First-principles data

PBE0 predicts that MgCdZn<sub>2</sub>O<sub>4</sub> in P3m1, no. 156 has a calculated widest gap near the Fermi level of 2.623 eV and a calculated gap between filled and empty levels of 2.623 eV. SCAN predicts that a neutral missing N atom (next to 1 Al, 1 Ga and 2 Sc) in ScGaAl<sub>2</sub>N<sub>4</sub> in Pm, no. 6 (32-atom simulation cell) has a calculated widest gap near the Fermi level of 1.348 eV and a calculated gap between filled and empty levels of 0.673 eV. DFT (PBE) gives In<sub>2</sub>GaP<sub>3</sub> in P3m1, no. 156 a calculated widest gap near the Fermi level of 0.431 eV and a calculated gap between filled and empty levels of 0.431 eV. HSE06 hybrid DFT predicts that neutral interstitial O in Ag<sub>3</sub>CuI<sub>4</sub> in P-43m, no. 215 (32-atom simulation cell) has a calculated widest gap near the Fermi level of 2.310 eV and a calculated gap between filled and empty levels of 2.310 eV. PBE0@PBE predicts that Ba<sub>2</sub>H<sub>3</sub>NO<sub>6</sub> in P-62m, no. 189 has a calculated widest gap near the Fermi level of 5.303 eV and a calculated gap between filled and empty levels of 5.303 eV. B3LYP gives GeSi<sub>2</sub> in P3m1, no. 156 a calculated widest gap near the Fermi level of 1.867 eV and a calculated gap between filled and empty levels of 1.867 eV. DFT-LDA predicts that Cl substituting for F in α-KHF2 in I4/mcm (1 in 16) has a calculated widest gap near the Fermi level of 5.453 eV and a calculated gap between filled and empty levels of 5.453 eV. HSEsol predicts that Li<sub>2</sub>PtH<sub>4</sub> in I4/mmm, no. 139 has a calculated widest gap near the Fermi level of 2.906 eV and a calculated gap between filled and empty levels of 2.906 eV. PBEsol+U gives a neutral missing Cr atom in CrFeO<sub>3</sub> in R-3, no. 148 (40-atom simulation cell) a calculated widest gap near the Fermi level of 0.869 eV and a calculated gap between filled and empty levels of 0.642 eV. When undoped CrFeO3 (alloy, R-3c) is measured, the band gap is 1.67 eV (diffuse reflectance at room temperature). AM05 gives S-site O in LiScS<sub>2</sub> in R-3m, no. 166 (on 1 of 26 sublattice sites) a calculated widest gap near the Fermi level of 1.437 eV and a calculated gap between filled and empty levels of 1.437 eV. HSE06 hybrid DFT gives Sn-site In in ZrSnS<sub>4</sub> in P3m1, no. 156 (on 1 of 4 sublattice sites) a calculated widest gap near the Fermi level of 1.548 eV, a calculated gap between filled and empty levels of 0.000 eV, a net spin moment of the cell of 0.976 μB and a largest spin moment on one atom of 0.102 μB. PBE0 gives neutral As on the P site (site 3 of 4) in In<sub>4</sub>GaP<sub>4</sub>As in Cm, no. 8 (30-atom simulation cell) a calculated widest gap near the Fermi level of 1.437 eV and a calculated gap between filled and empty levels of 1.437 eV. HSE06 hybrid DFT predicts that Zn-site Ag (site 3 of 3) in Mg<sub>2</sub>Zn<sub>3</sub>O<sub>5</sub> in Cm, no. 8 (on 1 of 9 sublattice sites) has a calculated widest gap near the Fermi level of 1.842 eV, a calculated gap between filled and empty levels of 0.883 eV, a net spin moment of the cell of 1 μB and a largest spin moment on one atom of 0.381 μB. When Zn0.6Mg0.4O (alloy, wurtzite, P63mc) is measured, the optical gap is 4.35 eV (film, 298 K, direct-gap plot, excitonic edge, barrier layer, optical transmittance). r2SCAN meta-GGA predicts that As substituting for O in Sc2O3 in R-3c (1 in 24) has a calculated widest gap near the Fermi level of 1.512 eV and a calculated gap between filled and empty levels of 1.005 eV. In experiments on undoped Sc2O3 (Ia-3), the optical gap is 5.65 eV (polycrystal, Tauc analysis of the UV absorption edge). HSEsol gives a neutral missing O atom (4-fold site) in InAl<sub>3</sub>O<sub>6</sub> in R3, no. 146 (40-atom simulation cell) a calculated widest gap near the Fermi level of 3.582 eV and a calculated gap between filled and empty levels of 3.582 eV. vdW-DF2 gives SrTiO<sub>3</sub> in Amm2, no. 38 a calculated widest gap near the Fermi level of 1.958 eV and a calculated gap between filled and empty levels of 1.958 eV. Measurements on SrTiO3 (perovskite) find a band gap of 3.2 eV (indirect, approximate). DFT-LDA gives neutral P on the Al site (next to 2 As, 1 P and 1 Sb) in Al<sub>4</sub>PAs<sub>2</sub>Sb in Pmm2, no. 25 (32-atom simulation cell) a calculated widest gap near the Fermi level of 0.241 eV and a calculated gap between filled and empty levels of 0.241 eV. DFT (PBE) gives a neutral missing Ga atom in GaAlN<sub>2</sub> in P3m1, no. 156 (36-atom simulation cell) a calculated widest gap near the Fermi level of 1.891 eV and a calculated gap between filled and empty levels of 0.235 eV. r2SCAN meta-GGA gives N-site O (next to 1 Pb and 3 Si) in PbSi<sub>5</sub>N<sub>8</sub> in R-3m, no. 166 (on 1 of 16 sublattice sites) a calculated widest gap near the Fermi level of 1.429 eV and a calculated gap between filled and empty levels of 0.000 eV. PBE+D3(BJ) gives neutral S on the Se site in HfZrS<sub>2</sub>Se<sub>2</sub> in P-3m1, no. 164 (24-atom simulation cell) a calculated widest gap near the Fermi level of 0.211 eV and a calculated gap between filled and empty levels of 0.211 eV. DFT (PBEsol) gives a neutral missing Ga atom (3-fold site) in Ga<sub>2</sub>CS in R3m, no. 160 (28-atom simulation cell) (remark: doubtful) a calculated widest gap near the Fermi level of 0.288 eV and a calculated gap between filled and empty levels of 0.148 eV. PBE0@PBE gives α-cristobalite SiO<sub>2</sub> a calculated widest gap near the Fermi level of 8.028 eV and a calculated gap between filled and empty levels of 8.028 eV. Measurements on SiO2 (phase not stated) find a band gap of 9.0 eV (indirect). DFT (PBE) gives HfSiC<sub>2</sub> in Cm, no. 8 ((11-20) biaxial strain ε<sub>∥</sub> = -1.5%, ordered-cell indexing) a calculated widest gap near the Fermi level of 0.870 eV and a calculated gap between filled and empty levels of 0.870 eV. DFT (PBEsol) gives In-site Pb in InAl<sub>2</sub>P<sub>3</sub> in P3m1, no. 156 (-2.4% equibiaxial strain in (0001) ∥ cubic {111}, replacing 1 in every 4) a calculated widest gap near the Fermi level of 0.328 eV and a calculated gap between filled and empty levels of 0.000 eV.